How well do first-principles methods describe MnZn (Pm-3m)?

Volume
- calculated, WC: 12.69 Å³/atom
- calculated, MS2: 12.78 Å³/atom
- calculated, CHGNet 0.3.0 (machine-learned potential): 13.97 Å³/atom
- calculated, optB86b-vdW: 12.98 Å³/atom
- calculated, BLYP: 14.24 Å³/atom
- calculated, optB88-vdW: 13.12 Å³/atom
- calculated, MACE-MPA-0 (machine-learned potential): 13.73 Å³/atom
- calculated, SevenNet-0 (machine-learned potential): 13.64 Å³/atom
- calculated, PW91: 13.34 Å³/atom
- calculated, PBEsol: 12.71 Å³/atom
- calculated, PET-OMat-S (machine-learned potential): 13.61 Å³/atom
- calculated, PBE: 13.41 Å³/atom
- calculated, LDA: 12.15 Å³/atom
- measured: 14.47 Å³/atom (diffraction)

Lattice constant a
- calculated, PBEsol: 2.94 Å
- measured: 3.07 Å (diffraction)